{"compound": "B2 Nb1 Ti1", "space_group": "P4/mmm", "system": "using the TiNbC2 cell parameters", "method": "GGA-PBE", "⟨ρλ⟩ (orientational average) [10⁻¹⁶ Ω m²]": 8.669, "in-plane ρ0 × λ (⊥ c) [10⁻¹⁶ Ω m²]": 8.773, "ρ0 × λ (∥ c) [10⁻¹⁶ Ω m²]": 8.469, "Poisson's ratio (Voigt–Reuss–Hill average)": 0.281, "isotropic aggregate VP [km/s]": 9.015, "vt (polycrystal) [km/s]": 4.976}
{"compound": "CV2", "space_group": "P-3m1", "method": "GGA-PBEsol", "⟨ρλ⟩ (orientational average) [10⁻¹⁶ Ω m²]": 23.35, "in-plane ρ0 × λ (⊥ c) [10⁻¹⁶ Ω m²]": 24.37, "ρ0 × λ (∥ c) [10⁻¹⁶ Ω m²]": 21.56, "Poisson's ratio (Voigt–Reuss–Hill average)": 0.328, "isotropic aggregate VP [km/s]": 7.761, "vt (polycrystal) [km/s]": 3.927}
{"compound": "C1 Hf1 N1 Ti1", "space_group": "P4/mmm", "expt.": "C1 Hf1 N1 Ti1 (alloy, Fm-3m): Poisson's ratio 0.21 (sound velocity)", "method": "GGA-PBEsol", "⟨ρλ⟩ (orientational average) [10⁻¹⁶ Ω m²]": 10.20, "in-plane ρ0 × λ (⊥ c) [10⁻¹⁶ Ω m²]": 10.51, "ρ0 × λ (∥ c) [10⁻¹⁶ Ω m²]": 9.634, "Poisson's ratio (Voigt–Reuss–Hill average)": 0.206, "isotropic aggregate VP [km/s]": 7.487, "vt (polycrystal) [km/s]": 4.557}
{"compound": "CoCuAl2", "space_group": "P-6m2", "method": "GGA-PBE", "⟨ρλ⟩ (orientational average) [10⁻¹⁶ Ω m²]": 11.20, "in-plane ρ0 × λ (⊥ c) [10⁻¹⁶ Ω m²]": 12.62, "ρ0 × λ (∥ c) [10⁻¹⁶ Ω m²]": 9.135}
{"compound": "N1 Nb1 Ta1", "space_group": "P3m1", "system": "using the TaNbC cell parameters", "method": "GGA-PBE", "remark": "doubtful", "⟨ρλ⟩ (orientational average) [10⁻¹⁶ Ω m²]": 10.10, "ρ0 × λ (∥ c) [10⁻¹⁶ Ω m²]": 8.456}
{"compound": "HfZrCN", "space_group": "P4/mmm", "method": "GGA-PBEsol", "⟨ρλ⟩ (orientational average) [10⁻¹⁶ Ω m²]": 11.27, "in-plane ρ0 × λ (⊥ c) [10⁻¹⁶ Ω m²]": 11.69, "ρ0 × λ (∥ c) [10⁻¹⁶ Ω m²]": 10.50, "Poisson's ratio (Voigt–Reuss–Hill average)": 0.204, "isotropic aggregate VP [km/s]": 7.163, "vt (polycrystal) [km/s]": 4.370}
{"compound": "Al1 Co2 Mo1", "space_group": "P4/mmm", "method": "GGA-PBE", "⟨ρλ⟩ (orientational average) [10⁻¹⁶ Ω m²]": 13.16, "in-plane ρ0 × λ (⊥ c) [10⁻¹⁶ Ω m²]": 12.55, "ρ0 × λ (∥ c) [10⁻¹⁶ Ω m²]": 14.58, "Poisson's ratio (Voigt–Reuss–Hill average)": 0.251, "isotropic aggregate VP [km/s]": 6.907, "vt (polycrystal) [km/s]": 3.985}
{"compound": "Hg2CuSn", "space_group": "Fm-3m", "method": "GGA-PBE", "⟨ρλ⟩ (orientational average) [10⁻¹⁶ Ω m²]": 7.765}